{"formula": "In3Al3PAs5", "sg": "P3m1", "xc": "DFT (LDA)", "B0 [GPa]": 69}
{"formula": "Nb2IrNiSi2", "sg": "R-3m", "xc": "MACE-MPA-0 (machine-learned potential)", "B0 [GPa]": 134}
{"formula": "Te", "sg": "Pmma", "xc": "r²SCAN+rVV10", "B0 [GPa]": 42, "observed": "Te (P3221): bulk modulus = 19 GPa"}
{"formula": "face-centered cubic Ni", "xc": "DFT-PBEsol", "B0 [GPa]": 227, "observed": "bulk modulus = 186 GPa (300 K)"}